{"compound": "hcp Co", "space_group": "P63/mmc", "experimental value": "volume 11.08 Å³/atom (diffraction)", "method": "DFT (r2SCAN)", "volume [Å³ per atom]": 10.6}
{"compound": "Mg2Ti5C3", "space_group": "R-3m", "method": "DFT (r2SCAN)", "volume [Å³ per atom]": 14.4}
{"compound": "SnTi7Pb16O32", "space_group": "Cm", "method": "r²SCANh", "volume [Å³ per atom]": 17.9}
{"compound": "BiY2O2", "space_group": "I4/mmm", "method": "r²SCAN+rVV10", "volume [Å³ per atom]": 20.0}
{"compound": "MgGeP2", "space_group": "I-42d", "method": "r²SCAN+rVV10", "volume [Å³ per atom]": 21.9}
{"compound": "Mn5Ge2Si", "space_group": "Cmcm", "method": "DFT (r2SCAN)", "volume [Å³ per atom]": 13.5}
{"compound": "LuScN2", "space_group": "R-3m", "method": "DFT (r2SCAN)", "volume [Å³ per atom]": 12.4}
{"compound": "UNiBa2O6", "space_group": "Fm-3m", "method": "r²SCAN+U", "volume [Å³ per atom]": 14.6}
{"compound": "ReUB4", "space_group": "Pbam", "method": "r²SCAN+rVV10", "volume [Å³ per atom]": 10.3}
{"compound": "IrSbSe4", "space_group": "C2/m", "method": "r²SCAN+rVV10", "volume [Å³ per atom]": 24.6}
{"compound": "Tl2MgC2O6", "space_group": "R-3", "method": "r²SCAN+rVV10", "volume [Å³ per atom]": 14.3}
{"compound": "Ti2MnO4", "space_group": "I41/a", "method": "r²SCAN+U", "volume [Å³ per atom]": 11.6}
{"compound": "rucklidgeite (Bi2PbTe4)", "space_group": "R-3m", "system": "NM calculation", "method": "r²SCAN+rVV10", "volume [Å³ per atom]": 34.6}
{"compound": "Pt6Mg2B", "space_group": "P4/mmm", "method": "DFT (r2SCAN)", "volume [Å³ per atom]": 14.8}
{"compound": "Zn3Ir4Si", "space_group": "I4/mmm", "method": "DFT (r2SCAN)", "volume [Å³ per atom]": 13.3}
{"compound": "La3AgSiSe7", "space_group": "P63", "experimental value": "volume 24.16 Å³/atom (diffraction)", "method": "r²SCAN+rVV10", "volume [Å³ per atom]": 25.7}
{"compound": "LuSr26O27", "space_group": "Fm-3m", "method": "r²SCAN0", "volume [Å³ per atom]": 16.7}
{"compound": "CoNiO3", "space_group": "R-3", "method": "DFT (r2SCAN)", "volume [Å³ per atom]": 8.7}
{"compound": "CrGeSbO6", "space_group": "P42nm", "method": "r²SCAN+U+rVV10", "volume [Å³ per atom]": 10.2}
{"compound": "TaTi5C3", "space_group": "C2/m", "method": "DFT (r2SCAN)", "volume [Å³ per atom]": 13.3}
{"compound": "NbNi2B2", "space_group": "Pmmn", "method": "DFT (r2SCAN)", "volume [Å³ per atom]": 10.1}
{"compound": "Pb2Lu", "space_group": "I4/mmm", "experimental value": "volume 30.03 Å³/atom (diffraction)", "method": "DFT (r2SCAN)", "volume [Å³ per atom]": 27.9}
{"compound": "CaNbN2", "space_group": "R-3m", "method": "DFT (r2SCAN)", "volume [Å³ per atom]": 12.1}
{"compound": "In17Al6O36B", "space_group": "P1", "method": "DFT (r2SCAN)", "volume [Å³ per atom]": 11.7}